At the PBEsol level, an As substitutional on Te (site 2 of 4) in Cd5STe4 (Cm, no. 8) (1 in 12) shows a unit cell dimension a of 7.722 Å, a lattice constant b of 4.470 Å, a c-axis lattice parameter of 18.55 Å, a mean dopant–neighbour distance over the 4 closest atoms of 2.569 Å and a lattice volume change on a per-atom basis of -1.643 %.
At the PBEsol level, Mg substituting for Na in Na2Ti2Sb2O (I4/mmm) (1 in 10) shows a unit cell dimension a of 4.098 Å, a c-axis lattice parameter of 16.56 Å, a mean dopant–neighbour distance over the 6 closest atoms of 2.864 Å and a lattice volume change on a per-atom basis of -0.562 %.
At the PBEsol level, AgCu2Al3 (C2, no. 5) shows a unit cell dimension a of 4.747 Å, a lattice constant b of 8.007 Å, a c-axis lattice parameter of 4.674 Å, a ρ of 6.136 g cm⁻³, a nearest-neighbor distance averaged over all atoms of 2.634 Å and a β (conventional cell) of 105.8 degrees.
According to PBEsol, K2GeAs2 (Ibam, no. 72) has a unit cell dimension a of 6.943 Å, a lattice constant b of 13.27 Å and a c-axis lattice parameter of 6.549 Å. Measurements on K2GeAs2 (Ibam) find a = 7.028, b = 13.292, c = 6.548 Å (diffraction, on the paper's own axes).
According to PBE, sodium telluride (Pnma, no. 62) has a unit cell dimension a of 7.962 Å, a lattice constant b of 4.805 Å and a c-axis lattice parameter of 9.395 Å.
According to PBE, a nanosheet of ZrTiSe4 has a unit cell dimension a of 3.675 Å, a lattice constant b of 6.367 Å, a nearest-neighbor distance averaged over all atoms of 2.606 Å, a vertical height h between the lowest and highest atoms of 3.181 Å and an avg. distance from Se to its 3 NNs of 2.637 Å.
At the PBEsol level, a F substitutional on O (next to 2 Ga) in InGaO3 (R32, no. 155) (1 in 24) shows a unit cell dimension a of 5.304 Å, a c-axis lattice parameter of 13.95 Å, a mean dopant–neighbour distance over the 2 closest atoms of 2.136 Å and a lattice volume change on a per-atom basis of 1.779 %.
At the PBE level, a Ni substitutional on Pt in PtAg (P-6m2, no. 187) (5.56% Ni) shows a unit cell dimension a of 2.797 Å, a c-axis lattice parameter of 4.822 Å, a mean dopant–neighbour distance over the 12 closest atoms of 2.820 Å and a lattice volume change on a per-atom basis of -0.765 %.
According to r2SCAN, PbBiFeZrO6 (Imm2, no. 44) has a unit cell dimension a of 5.571 Å, a lattice constant b of 5.491 Å, a c-axis lattice parameter of 9.282 Å, a ρ of 7.710 g cm⁻³, a nearest-neighbor distance averaged over all atoms of 2.035 Å and an avg. distance from Zr to its 5 NNs of 2.046 Å.
According to r2SCAN, an O substitutional on N (next to 3 Al and 1 In) in InAlN2 (P3m1, no. 156) (1 in 18) has a unit cell dimension a of 3.308 Å, a c-axis lattice parameter of 5.498 Å, a mean dopant–neighbour distance over the 4 closest atoms of 2.113 Å and a lattice volume change on a per-atom basis of 0.740 %.
At the PBEsol level, TiMo3CN (Imm2, no. 44) shows a unit cell dimension a of 4.228 Å, a lattice constant b of 4.246 Å, a c-axis lattice parameter of 8.002 Å, a ρ of 8.364 g cm⁻³, a nearest-neighbor distance averaged over all atoms of 2.035 Å and a minimum nearest-neighbour distance of 2.017 Å.
According to PBEsol, gamma′-TiCo3 has a unit cell dimension a of 3.543 Å, a ρ of 8.392 g cm⁻³, a nearest-neighbor distance averaged over all atoms of 2.505 Å and a minimum nearest-neighbour distance of 2.505 Å. Experiment gives it a = 3.612 Å (295 K).
According to r2SCAN, Si substituting for As (site 1 of 2) in Ga5PAs4 (Cm) (1 in 12) has a unit cell dimension a of 6.862 Å, a lattice constant b of 19.89 Å, a c-axis lattice parameter of 3.964 Å, a mean dopant–neighbour distance over the 4 closest atoms of 2.382 Å and a lattice volume change on a per-atom basis of -0.252 %.
At the r2SCAN level, Te substituting for Sb in NaCdSb (Pnma) (25% Te) shows a unit cell dimension a of 7.837 Å, a lattice constant b of 4.697 Å, a c-axis lattice parameter of 8.901 Å, a mean dopant–neighbour distance over the 9 closest atoms of 3.243 Å and a lattice volume change on a per-atom basis of 1.531 %.
At the PBE+D3(BJ) level, alpha-stannous oxide shows a unit cell dimension a of 3.835 Å, a c-axis lattice parameter of 4.731 Å, a ρ of 6.431 g cm⁻³, a nearest-neighbor distance averaged over all atoms of 2.241 Å and an average layer spacing d_avg of 4.731 Å. As measured, it has a = 3.796 Å (litharge type (B10)) and a density of 6.45 g/cm³ (tetragonal, 298 K).
According to PBEsol, an In substitutional on Hf (site 1 of 2) in Hf3ZrO8 (Pmm2, no. 25) (1 in 6) has a unit cell dimension a of 3.597 Å, a lattice constant b of 7.217 Å, a c-axis lattice parameter of 5.153 Å, a mean dopant–neighbour distance over the 4 closest atoms of 2.098 Å and a lattice volume change on a per-atom basis of 1.447 %.